Simulation summary

Within PET-OMat-S (machine-learned potential), a sheet of BiTaSe4 (-1% uniaxial strain in its plane, at right angles to a shortest lattice vector) is found to have a strain energy of 0.611 meV atom⁻¹ and a uniaxial stress (tension positive) of -0.462 N/m.

Within rSCAN, Zn3Cd2MgO6 (C222) is found to have a calculated energy gap of 0.9 eV.

SnGeSi2O8 (C2) (under biaxial strain of +3% in the (001) plane) was studied in PBE, where its atomic volume equals 17 Å^3/atom.

fcc Cu was studied in revPBE, where its electronic density of states near the Fermi level (within about 0.2 eV) equals 0.309 states/eV per atom, its mean Fermi speed equals 10.84 10⁵ m/s, its GH equals 47.45 GPa, its Young's modulus (Voigt–Reuss–Hill average) equals 126.6 GPa, its stiffness matrix element C11 equals 160.2 GPa and its stiffness matrix element C12 equals 111.0 GPa. Experimentally, it has a shear modulus of 48.3 GPa (fcc), a Young's modulus of 130 GPa (soft), a C11 of 169.1 GPa (295 K, reviewed average of published adiabatic measurements) and a C12 of 121.4 GPa (cubic, single crystal, 298 K).

Within bond-order (force field), wurtzite CdSe (P63mc) (+3% uniaxial strain along [0001], other dimensions held) (remark: without LO-TO splitting) is found to have a highest-frequency Γ mode without LO–TO splitting of 219 1/cm.

LaLuAl2O6 (I-42m) was studied in SevenNet-l3i5 (machine-learned potential), where its formation energy per atom equals -3.3 eV atom⁻¹.

wurtzite MgO (P6_3mc) (shear strain of +1.8% between the [1-100] and [0001] directions) was studied in PBE, where its electron effective mass equals 0.34 m₀.

CdMnSSe (R3m) (+1% biaxial strain in the (0001) plane) was studied in SevenNet-0 (machine-learned potential), where its strain energy equals 1.582 meV atom⁻¹ and its mean in-plane normal stress in the tension-positive convention equals 1.227 GPa.